According to DFT (r2SCAN), CaBa2TeO6 in Fm-3m has an incompressibility of 118 GPa. According to r²SCAN+rVV10, ZnBeGe2As4 in I-42m has an incompressibility of 76 GPa. According to r²SCAN+U+rVV10, NiReSbO7 in P-3 has an incompressibility of 62 GPa. According to r²SCAN+U, W2FeK6O12 in C2/m has an incompressibility of 32 GPa. According to DFT (r2SCAN), Ni2MoWP4 in Pmmn has an incompressibility of 202 GPa. According to DFT (r2SCAN), CaY4Bi5 in I4/m has an incompressibility of 53 GPa. At the DFT (r2SCAN) level, RhSn in P6/mmm shows an incompressibility of 150 GPa. According to r²SCAN+rVV10, Al3SbI6 in P21 has an incompressibility of 12 GPa. At the DFT (r2SCAN) level, Au3Ti in I4/mmm shows an incompressibility of 159 GPa. At the DFT (r2SCAN) level, NiCoThH2 in P63/mmc shows an incompressibility of 127 GPa. At the r²SCAN+rVV10 level, CsHf2Ti4GaSi9Te2 in Pmm2 shows an incompressibility of 98 GPa. According to DFT (r2SCAN), HfZr3O8 in P1 has an incompressibility of 210 GPa. At the DFT (r2SCAN) level, InCuSi4P4 in P1 shows an incompressibility of 93 GPa. According to DFT (r2SCAN), alpha-PbO2-type GeO2 in Pbcn has an incompressibility of 263 GPa. As measured, it has a bulk modulus of 256 GPa (powder, diamond-anvil X-ray diffraction). At the r²SCAN+rVV10 level, RhSiSe3 in R-3 shows an incompressibility of 44 GPa. According to DFT (r2SCAN), MgRhSi in Pnma has an incompressibility of 138 GPa. According to r²SCAN+rVV10, TiMoCo2Si2 in Pmn21 has an incompressibility of 237 GPa. At the DFT (r2SCAN) level, Ca2ZnGa in Fm-3m shows an incompressibility of 40 GPa. According to DFT (r2SCAN), TaMo7Ge4Si12 in I4/mmm has an incompressibility of 204 GPa. According to DFT (r2SCAN), YB3O6 in P1 has an incompressibility of 61 GPa. According to DFT (r2SCAN), SnBeLiPN4 in Pc has an incompressibility of 160 GPa. At the DFT (r2SCAN) level, Ti13N16 in I-43m shows an incompressibility of 250 GPa. At the DFT (r2SCAN) level, CoFe4Sb2Te2 in Cm shows an incompressibility of 60 GPa. According to r²SCAN+U, MgFe2O3 in P-1 has an incompressibility of 169 GPa.